First-principles data

Within r2SCAN, MoSiC2 (space group #186) is found to have a V/N of 11.6 Å3/atom.
In experiments on NaI (Fm-3m), the volume is 33.90 Å³/atom (diffraction). sodium iodide (space group #194) was studied in PBE+D3(BJ), where its V/N equals 39.7 Å3/atom.
Within PBE, Al2GaN3 (space group #8) (Cm ordered phase, 44% dissimilar pairs) is found to have a V/N of 11.0 Å3/atom.
Within PBE+D3(BJ), W2S3Se (space group P-6m2) (P-6m2 order with 15% unlike pairs) is found to have a V/N of 18.0 Å3/atom.
lead manganite (space group #194) was studied in PET-OMat-S (machine-learned potential), where its V/N equals 13.3 Å3/atom.
Experimentally, HgTe (F-43m) has a volume of 33.85 Å³/atom (diffraction). Within Stillinger-Weber (force field), zinc-blende mercuric telluride is found to have a V/N of 33.7 Å3/atom.
Within EAM (force field), MoW2 (space group #139) is found to have a V/N of 15.9 Å3/atom.
Within PBEsol, SnGe (space group #166) is found to have a V/N of 28.6 Å3/atom.
AlGaN2 (space group #160) (R3m ordered phase, 50% dissimilar pairs) was studied in SevenNet-0+D3(BJ) (machine-learned potential), where its V/N equals 11.0 Å3/atom.
RuNi2Cu2 (space group C2/m) was studied in CHGNet 0.3.0 (machine-learned potential), where its V/N equals 11.9 Å3/atom.
NiCoFe (space group #156) was studied in SevenNet-l3i5 (machine-learned potential), where its V/N equals 10.9 Å3/atom.
Within PBEsol, Ni3Pd3CoMn (space group #115) is found to have a V/N of 12.5 Å3/atom.
Within PBEsol, AlSc3N4 (space group #6) is found to have a V/N of 12.4 Å3/atom.
Within PET-OMat-S (machine-learned potential), BiInCu6 (space group #25) (under biaxial strain of +3.6% in the (001) plane) is found to have a V/N of 15.6 Å3/atom.
Ta4S3Se5 (space group #6) (under biaxial strain of -1% in the (001) plane) was studied in PBE+D3(BJ), where its V/N equals 20.3 Å3/atom.
Measurements on SnMn2 (P63/mmc) find a volume of 15.48 Å³/atom (diffraction). Ni2In-type SnMn2 (space group #194) was studied in PBE (remark: doubtful), where its V/N equals 16.0 Å3/atom.
Ta4ZrC5 (space group #166) was studied in r2SCAN, where its V/N equals 11.5 Å3/atom.
Within r2SCAN, NiTiLa2O6 (space group #225) is found to have a V/N of 11.9 Å3/atom.
Within r2SCAN, SiTi (space group #225) (under biaxial strain of -1% in the (001) plane) is found to have a V/N of 16.2 Å3/atom.
AgRu (space group Pmma) was studied in MACE-MPA-0 (machine-learned potential), where its V/N equals 15.8 Å3/atom.
TiZrHf2O8 (space group #121) (-2% [110] uniaxial strain) was studied in PET-OMAD-S (machine-learned potential), where its V/N equals 10.8 Å3/atom.
NbTaCN (space group #156) (under biaxial strain of -2.4% in the (10-10) plane) was studied in revPBE, where its V/N equals 13.7 Å3/atom.
ScTiInC (space group P-6m2) was studied in PBEsol, where its V/N equals 16.2 Å3/atom.
TiHfS4 (space group #166) was studied in PBEsol, where its V/N equals 16.9 Å3/atom.